Calculated properties

formula; space group; case; functional; remark; calculated E_gap [eV]; experiment
GaP (gallium phosphide); -; (110) slab, 13.5 Å film; r2SCAN; -; 1.2; bulk GaP (zincblende, F-43m): band gap 2.35 eV (0 K)
InP (indium phosphide); -; (110) slab, 6.3 Å film; HSE06@PBE; -; 1.3; bulk InP (cubic, F-43m): band gap 1.34 eV (293 K)
ordered Ga0.5Al0.5InO3; Pm, no. 6; -; HSE06@PBE; -; 2.8; -
Li2H4O2BrCl; P21/m; -; HSE06@PBE; -; 6.4; -
MoFe2B4 (molybdenum iron boride); Immm, no. 71; (001) slab, 6.2 Å film; PBEsol; -; 0.0; -
BiSb3SeSTe4; -; 2D form; HSE06@PBE; -; 1.1; -
TaSnS2Se2; Pm; sheet, 2 layers; rev-vdW-DF2; -; 0.0; -
Mn; Fm-3m, no. 225; (111) slab, 14.2 Å film; PBEsol; doubtful; 0.0; bulk Mn (P4132): band gap 0 eV (a metal, no gap)
Ta2VNbO10 (tantalum vanadium niobium oxide); Amm2, no. 38; -; HSE06; -; 3.2; -
LiOH; P4/nmm, no. 129; 2D form, 3 layers; HSE06@PBE; -; 5.5; -
SrO (strontium oxide); -; slab cut parallel to the (001) plane, about 13 Å thick, with Cd for the outermost Sr; PBEsol; -; 0.6; -
intermetallic ScTaRu2; Fm-3m, no. 225; (110) slab, 4.4 Å film; r2SCAN+SOC; -; 0.0; -